| compound | space group | case | method | remark | result | experimental value |
|---|---|---|---|---|---|---|
| ordered Cd₀.₈Hg₀.₂Te | Imm2, no. 44 | - | DFT-PBEsol | - | mean electron mass 0.03 m_e | - |
| Zn2SnSiO6 | R3 | - | DFT-PBEsol | - | volume 10.2 Å³/atom | - |
| MgZrO₃ | Amm2, no. 38 | - | SevenNet-l3i5 (machine-learned potential) | - | lowest optical phonon at the zone centre (negative if imaginary) -137.6 cm⁻¹ | - |
| BaNCTeCl | P2₁/m, no. 11 | - | mBJ | - | mean electron mass 1.91 m_e | - |
| CrZnTe2 | R-3m | - | MACE-MPA-0 (machine-learned potential) | not the ground state | volume 23.8 Å³/atom | - |
| BaPbF4 | P4/nmm | - | SevenNet-0+D3(BJ) (machine-learned potential) | - | energy of formation -3.09 eV/atom | - |
| NaVO2 | C2/m | +2.4% biaxial strain in the (100) plane | DFT-PBEsol | - | volume 10.3 Å³/atom | - |
| AgAlS₂ | P3m1, no. 156 | +2% uniaxial strain along [1-100], other dimensions held | PBE0@PBE | - | computed band gap 3.57 eV | unstrained AgAlS2 (I-42d): band gap 3.13 eV (single crystal, room-temperature gap) |
| TiCrC | P3m1 | - | optB88-vdW | - | density of states within about 0.2 eV of the Fermi level 0.895 states/eV per atom; mean Fermi velocity 1.696 10⁵ m/s; spin polarisation near the Fermi level -8.78 %; largest spin moment on one atom 0.397 μB | - |
| KZn₄As₃ | P4/mmm, no. 123 | - | PET-OMAD-S (machine-learned potential) | without LO-TO splitting | top optical phonon 225 cm-1 | - |
| HfVO₄ | R3̄m, no. 166 | - | MACE-MPA-0 (machine-learned potential) | - | lowest optical phonon at the zone centre (negative if imaginary) 94.82 cm⁻¹ | - |
| Sr₂HfSnO₆ | Fm3̄m, no. 225 | - | DFT-r2SCAN | without LO-TO splitting | top optical phonon 852 cm-1 | - |